First-principles data

Q: What does DFT-PBE give for LiB₄Ge in #47?
A: The density is 3.557 g/cm³, the mean distance to the nearest neighbour is 1.992 Å, the lattice constant a is 3.047 Å, the lattice constant b is 3.641 Å, the lattice constant c is 5.167 Å and the mean distance from the Li site to its 12 nearest neighbours is 2.517 Å.

Task: estimate the DFT-r2SCAN result for ZrSe2 in Fm-3m.
Answer: density 5.799 g/cm³, mean distance to the nearest neighbour 2.851 Å, lattice constant a 6.584 Å and mean distance from the Se site to its 4 nearest neighbours 2.851 Å
As measured, ZrSe2 (hexagonal, P-3m1) has a density of 5.48 g/cm³.

Task: estimate the DFT (LDA) result for AlTiCN in #123.
Answer: density 4.610 g/cm³, mean distance to the nearest neighbour 2.080 Å, lattice constant a 2.941 Å, lattice constant c 4.200 Å and mean distance from the Al site to its 6 nearest neighbours 2.086 Å

Task: estimate the DFT (LDA) result for fcc aluminum.
Answer: density 2.830 g/cm³, mean distance to the nearest neighbour 2.818 Å, lattice constant a 3.986 Å and shortest distance from Al to another atom 2.818 Å
Experimentally, it has a density of 2.7 g/cm³ (cubic, 293 K) and a = 4.05 Å (fcc, 298 K, X-ray diffraction).

Q: What does r2SCAN+rVV10 give for brucite-type MnH₂O₂ (remark: not the ground state)?
A: The density is 3.422 g/cm³, the mean distance to the nearest neighbour is 1.213 Å, the lattice constant a is 3.306 Å, the lattice constant c is 4.561 Å and the mean distance from the Mn site to its 6 nearest neighbours is 2.190 Å.
As measured, it has a density of 3.258 g/cm³ and a = 3.34 Å (brucite type).

Q: What does DFT-PBEsol give for AlGa3N4 in Pm?
A: The density is 5.446 g/cm³ and the mean distance to the nearest neighbour is 1.918 Å.

Task: estimate the DFT-PBE result for BaPbHf2O6 in Amm2.
Answer: density 8.916 g/cm³

Q: What does DFT-PBE give for Li₂Cu in #160?
A: The density is 3.019 g/cm³, the mean distance to the nearest neighbour is 2.656 Å, the lattice constant a is 2.674 Å and the mean distance from the Cu site to its 12 nearest neighbours is 2.665 Å.

Task: estimate the PBE+D3(BJ) result for InBSb₂ in #146.
Answer: density 6.310 g/cm³, mean distance to the nearest neighbour 2.269 Å, lattice constant a 6.945 Å, lattice constant c 20.93 Å and mean distance from the Sb site to its first shell of neighbours 2.275 Å

Q: What does DFT-PBE give for SnCd₂Zn₃O₆ in #156?
A: The density is 5.895 g/cm³, the mean distance to the nearest neighbour is 2.066 Å, the lattice constant a is 3.430 Å, the lattice constant c is 17.57 Å and the mean distance from the Sn site to its 4 nearest neighbours is 2.328 Å.

Task: estimate the DFT-PBE result for SnSiO3 in Pm-3m.
Answer: density 6.327 g/cm³, mean distance to the nearest neighbour 2.009 Å, lattice constant a 3.711 Å and mean distance from the Sn site to its 12 nearest neighbours 2.624 Å

Task: estimate the DFT-PBE result for rock-salt BaSe in Fm-3m (+2.4% biaxial strain in the (001) plane).
Answer: density 4.651 g/cm³, mean distance to the nearest neighbour 3.310 Å, shortest distance from Se to its first shell of neighbours 3.310 Å, longest distance from Se to its first shell of neighbours 3.416 Å and strain normal to the (001) plane -0.766 %
Experimentally, unstrained BaSe (cubic, Fm-3m) has a density of 5.02 g/cm³ (298 K).

Q: What does DFT-PBEsol give for Fe3Si in Pm-3m?
A: The density is 7.420 g/cm³, the mean distance to the nearest neighbour is 2.492 Å, the lattice constant a is 3.524 Å and the mean distance from the Si site to its 12 nearest neighbours is 2.492 Å.
When Fe3Si (Fm-3m) is measured, the density is 7.24 g/cm³ (X-ray).

Q: What does DFT-PBEsol give for AlW in Cmm2?
A: The density is 11.38 g/cm³, the mean distance to the nearest neighbour is 2.669 Å, the lattice constant a is 3.215 Å, the lattice constant b is 4.406 Å, the lattice constant c is 13.03 Å and the mean distance from the Al site to its first shell of neighbours is 2.866 Å.

Q: What does DFT-PBEsol give for PtFe in #166?
A: The density is 15.42 g/cm³, the mean distance to the nearest neighbour is 2.660 Å, the lattice constant a is 2.687 Å, the lattice constant c is 12.96 Å and the mean distance from the Fe site to its 12 nearest neighbours is 2.674 Å.
In experiments on PtFe (tetraferroplatinum, tetragonal, P4/mmm), the density is 15.16 g/cm³.

Task: estimate the DFT-PBE result for copper selenate in #63.
Answer: density 4.491 g/cm³, mean distance to the nearest neighbour 1.730 Å, lattice constant a 5.583 Å, lattice constant b 8.163 Å, lattice constant c 6.703 Å and mean distance from the Cu site to its 6 nearest neighbours 2.120 Å

Task: estimate the DFT-PBE result for rutile zinc fluoride.
Answer: density 4.673 g/cm³, mean distance to the nearest neighbour 2.067 Å, lattice constant a 4.803 Å, lattice constant c 3.185 Å and mean distance from the Zn site to its 6 nearest neighbours 2.072 Å
As measured, it has a density of 4.952 g/cm³ (rutile, 298 K, X-ray) and a = 4.703, c = 3.134 Å (296 K).

Q: What does rev-vdW-DF2 give for PtCoSTe in #160?
A: The density is 8.493 g/cm³, the mean distance to the nearest neighbour is 2.309 Å, the lattice constant a is 3.870 Å, the lattice constant c is 18.71 Å and the mean distance from the Co site to its 7 nearest neighbours is 2.556 Å.

Q: What does DFT-PBE give for B1 indium monoselenide?
A: The density is 6.186 g/cm³, the mean distance to the nearest neighbour is 2.963 Å, the lattice constant a is 5.926 Å and the mean distance from the Se site to its 6 nearest neighbours is 2.963 Å.
Experimentally, InSe (phase not stated) has a density of 5.55 g/cm³.

Task: estimate the PBE+D3(BJ) result for TaSSe in #186.
Answer: density 8.013 g/cm³, mean distance to the nearest neighbour 2.510 Å, lattice constant a 3.362 Å, lattice constant c 12.36 Å and mean distance from the Ta site to its 6 nearest neighbours 2.532 Å

Q: What does DFT-PBEsol give for beta-brass (ZnCu) in Pm-3m?
A: The density is 8.657 g/cm³, the mean distance to the nearest neighbour is 2.523 Å, the lattice constant a is 2.913 Å and the mean distance from the Zn site to its 8 nearest neighbours is 2.523 Å.
Experimentally, ZnCu (Pm-3m) has a density of 8.32 g/cm³ (zhanghengite, calculated from X-ray cell) and a = 2.94 Å (β', B2, phase below 450 °C).

Q: What does DFT-PBEsol give for K₂PbF₄ in #139?
A: The density is 3.916 g/cm³, the mean distance to the nearest neighbour is 2.399 Å, the lattice constant a is 4.758 Å, the lattice constant c is 13.54 Å and the mean distance from the Pb site to its 6 nearest neighbours is 2.380 Å.

Task: estimate the DFT-PBE result for CoPtCu in #107.
Answer: density 13.48 g/cm³, mean distance to the nearest neighbour 2.567 Å, lattice constant a 2.706 Å, lattice constant c 10.68 Å and mean distance from the Cu site to its 12 nearest neighbours 2.648 Å

Task: estimate the DFT (LDA) result for Mn₂AgAl in #123 (opposite spins on successive (110) layers).
Answer: density 7.628 g/cm³ and mean distance to the nearest neighbour 2.608 Å

Task: estimate the DFT-PBEsol result for rock-salt titanium carbide (+2% [001] uniaxial strain).
Answer: density 4.946 g/cm³, mean distance to the nearest neighbour 2.141 Å, shortest distance from Ti to its first shell of neighbours 2.141 Å, longest distance from Ti to its first shell of neighbours 2.192 Å and mean transverse strain -0.354 %
As measured, unstrained TiC (fcc, Fm-3m) has a density of 4.93 g/cm³.

Q: What does DFT-PBEsol give for A15 triniobium aluminide ((001) plane strained biaxially by -1%)?
A: The density is 7.543 g/cm³, the mean distance to the nearest neighbour is 2.608 Å, the shortest distance from Nb to its first shell of neighbours is 2.487 Å, the longest distance from Nb to its first shell of neighbours is 3.185 Å and the strain normal to the (001) plane is 1.220 %.
Experimentally, unstrained Nb3Al (Pm-3n) has a density of 7.2 g/cm³.

Task: estimate the DFT-PBEsol result for NaAgO in #215.
Answer: density 5.601 g/cm³, mean distance to the nearest neighbour 2.382 Å and lattice constant a 5.584 Å

Task: estimate the DFT-PBEsol result for Co3NiSiSn in P3m1.
Answer: density 8.913 g/cm³, mean distance to the nearest neighbour 2.361 Å, lattice constant a 4.015 Å, lattice constant c 5.102 Å and mean distance from the Sn site to its 11 nearest neighbours 2.594 Å

Q: What does DFT-PBEsol give for ordered Ge₀.₂₅Si₀.₇₅O₂ in #149 (P312 site ordering, fraction of unlike pairs = 50%)?
A: The density is 2.415 g/cm³, the mean distance to the nearest neighbour is 1.626 Å, the lattice constant a is 5.083 Å and the lattice constant c is 17.51 Å.

Task: estimate the DFT-PBE result for L21 NbFe₂Al ((001) plane strained biaxially by +0.75%).
Answer: density 7.386 g/cm³, mean distance to the nearest neighbour 2.567 Å, shortest distance from Al to its first shell of neighbours 2.567 Å, longest distance from Al to its first shell of neighbours 2.567 Å and strain normal to the (001) plane -0.470 %

Q: What does DFT-PBE give for cobalt in #225 (remark: doubtful)?
A: The density is 9.446 g/cm³, the mean distance to the nearest neighbour is 2.447 Å, the lattice constant a is 3.460 Å and the mean distance from the Co site to its 12 nearest neighbours is 2.447 Å.
In experiments on Co (Fm-3m), the density is 8.7 g/cm³ (β, fcc (A1), 291 K) and a = 3.548 Å (β (fcc), 298 K).

Q: What does DFT-PBEsol give for manganese disulfide in #227?
A: The density is 3.880 g/cm³, the mean distance to the nearest neighbour is 2.301 Å, the lattice constant a is 9.342 Å and the shortest distance from Mn to another atom is 2.301 Å.
Experimentally, MnS2 (hauerite, Pa-3) has a density of 3.4816 g/cm³ (X-ray).